{"formula": "KV3Ge2O9", "sg": "P6_3/mmc, No. 194", "xc": "PBE+U", "largest local magnetic moment (spin contribution) [Bohr magnetons]": 1.890}
{"formula": "copper antimony disulfide", "sg": "R-3m, No. 166", "xc": "PET-OMAD-S (machine-learned potential)", "bulk modulus B0 [GPa]": 86, "measured": "CuSbS2 (Pnma): bulk modulus = 49 GPa (single crystal, synchrotron single-crystal XRD in neon)"}
{"formula": "GeCrTe3", "case": "two-dimensional crystal, under an in-plane biaxial strain of +1.2%", "xc": "PBE", "remark": "doubtful", "harmonic mean of the directional hole effective masses [m₀]": 0.263}
{"formula": "TaNb2N3", "sg": "P-6m2", "case": "+2% uniaxial strain along [11-20]", "xc": "PBEsol", "unit cell dimension c [angstrom]": 8.566, "mass per unit volume [g/cm3]": 10.51, "average distance from each atom to its closest neighbor [angstrom]": 2.208, "shortest Ta–neighbor distance in the first coordination shell [angstrom]": 2.206, "distance from Ta to its farthest first-shell neighbor [angstrom]": 2.226, "mean strain normal to the load axis [%]": -0.445}
{"formula": "AgNaBr2", "sg": "R-3m, No. 166", "case": "using the AgNaCl2 cell parameters", "xc": "PBEsol", "average distance from each atom to its closest neighbor [angstrom]": 2.754, "mean distance d_avg of the 6 nearest atoms from the Br site [angstrom]": 2.763}
{"formula": "HgMnS2", "sg": "P3m1, No. 156", "xc": "MACE-MPA-0 (machine-learned potential)", "remark": "not the ground state", "C44 [GPa]": 11.36}
{"formula": "GaB3P4", "sg": "P-43m, No. 215", "xc": "PBE0", "calculated E_gap [eV]": 2.0}
{"formula": "AgInSe2", "sg": "R-3m", "xc": "PBEsol", "calculated E_gap [eV]": 0.0, "measured": "AgInSe2 (chalcopyrite, I-42d): band gap = 1.24 eV (300 K)"}
{"formula": "titania (anatase)", "case": "ε_[001] = -2.25%, uniaxial", "xc": "Buckingham (force field)", "frequency of the lowest Γ-point optical mode (negative values denote imaginary frequencies) [cm⁻¹]": 229.6}
{"formula": "RbNaCrO3", "sg": "Cmcm, No. 63", "xc": "r2SCAN", "largest local magnetic moment (spin contribution) [Bohr magnetons]": 2.030}
{"formula": "zinc germanium nitride", "sg": "P3m1, No. 156", "case": "ε_[11-20] = +2.4%, uniaxial", "xc": "LDA", "frequency of the lowest Γ-point optical mode (negative values denote imaginary frequencies) [cm⁻¹]": 119.8}
{"formula": "Heusler LuCu2In", "sg": "Fm-3m", "case": "+0.75% shear strain between [110] and [001]", "xc": "PBEsol", "average distance from each atom to its closest neighbor [angstrom]": 2.779, "shortest In–neighbor distance in the first coordination shell [angstrom]": 2.776, "distance from In to its farthest first-shell neighbor [angstrom]": 2.806}
{"formula": "Cs2PbBrI5", "sg": "I4mm", "xc": "PBEsol", "V/N [Å3/atom]": 42}
{"formula": "β-GaAlO3", "case": "+1.6% strain along [100], no Poisson relaxation", "xc": "PBEsol", "harmonic mean of the directional hole effective masses [m₀]": 4.527, "ΔE vs. the undeformed cell [meV/atom]": 1.912, "axial stress under uniaxial loading (tensile positive) [GPa]": 3.741}
{"formula": "Ge11Si", "sg": "Cm, No. 8", "xc": "optB86b-vdW", "remark": "doubtful: it includes the strain energy of another functional's geometry", "enthalpy of formation [eV atom⁻¹]": 0.0}
{"formula": "HfV5N6", "sg": "P-6m2, No. 187", "case": "using the HfNb5N6 cell parameters", "xc": "PBEsol", "average distance from each atom to its closest neighbor [angstrom]": 2.184, "mean distance d_avg of the 6 nearest atoms from the V site [angstrom]": 2.181}
{"formula": "Sn3S5Se", "sg": "P3m1, No. 156", "case": "-2.25% (0001) biaxial strain", "xc": "LDA", "harmonic mean of the directional hole effective masses [m₀]": 0.481, "ΔE vs. the undeformed cell [meV/atom]": 11.06, "mean in-plane stress σ∥ (positive = tensile) [GPa]": -3.717}
{"formula": "WTi4C5", "sg": "R-3m, No. 166", "case": "+1% (10-10) biaxial strain", "xc": "PET-OMAD-S (machine-learned potential)", "V/N [Å3/atom]": 10}
{"formula": "antimony", "sg": "Fm-3m, No. 225", "xc": "LDA", "V/N [Å3/atom]": 26, "measured": "volume = 24.49 Å³/atom (diffraction)"}
{"formula": "Hf3Se2S4", "sg": "P-1, No. 2", "xc": "WC", "remark": "doubtful: it includes the strain energy of another functional's geometry", "enthalpy of formation [eV atom⁻¹]": -1.6}
{"formula": "rock-salt InSe", "sg": "Fm-3m", "xc": "r²SCAN+D3(BJ)-ATM+SOC", "average DOS within approximately ±0.2 eV of the Fermi level [states/eV per atom]": 0.476}
{"formula": "Ge5SiN8", "sg": "I-4", "xc": "LAK", "calculated E_gap [eV]": 2.9}
{"formula": "Mn4P", "sg": "Pm-3m", "xc": "PET-OMat-S (machine-learned potential)", "remark": "not the ground state", "longitudinal acoustic velocity (polycrystalline average) [km s⁻¹]": 3.937, "polycrystalline transverse sound velocity [km s⁻¹]": 1.883, "Debye temperature from elastic constants [K]": 245.2}
{"formula": "YSc2AlN4", "sg": "Pm, No. 6", "case": "using the YGa2AlN4 cell parameters", "xc": "PBEsol", "harmonic mean of the directional hole effective masses [m₀]": 1.543}
{"formula": "Pd3Mg3Al2", "sg": "Pmm2, No. 25", "xc": "PBE", "V/N [Å3/atom]": 16}
{"formula": "norsethite BaMgC2O6", "sg": "R-3m, No. 166", "xc": "PBEsol+D3(BJ)", "V/N [Å3/atom]": 12, "measured": "volume = 12.21 Å³/atom (diffraction)"}
{"formula": "Zn2InAlO5", "sg": "P6_3/mmc, No. 194", "case": "+2% (0001) biaxial strain", "xc": "r²SCAN+rVV10", "V/N [Å3/atom]": 12}
{"formula": "Sr4MgCr3O10", "sg": "I-4m2, No. 119", "xc": "CHGNet 0.3.0 (machine-learned potential)", "remark": "without LO-TO splitting", "top zone-centre optical mode [cm⁻¹]": 563}
{"formula": "NbWMoNi", "sg": "F-43m", "xc": "MACE-MPA-0 (machine-learned potential)", "V/N [Å3/atom]": 15}
{"formula": "Pd2Ni6GeSi7", "sg": "Pm", "case": "-2.25% uniaxial strain along [010]", "xc": "PBEsol", "length of lattice vector a [angstrom]": 7.820, "unit-cell edge length b [angstrom]": 3.308, "unit cell dimension c [angstrom]": 7.864, "mass per unit volume [g/cm3]": 6.831, "average distance from each atom to its closest neighbor [angstrom]": 2.307, "shortest Ni–neighbor distance in the first coordination shell [angstrom]": 2.241}
{"formula": "ordered CrHf0.5Zr0.5N2", "sg": "P2/m, No. 10", "case": "using the Cr2HfTiN4 cell parameters", "xc": "r2SCAN", "average DOS within approximately ±0.2 eV of the Fermi level [states/eV per atom]": 0.196, "spin polarization near the Fermi level [%]": -69.75, "largest local magnetic moment (spin contribution) [Bohr magnetons]": 2.384}
{"formula": "ordered Si0.5Sn0.5", "sg": "P6_3mc, No. 186", "case": "+2% strain along [1-100], no Poisson relaxation", "xc": "PBE", "frequency of the lowest Γ-point optical mode (negative values denote imaginary frequencies) [cm⁻¹]": 50.26}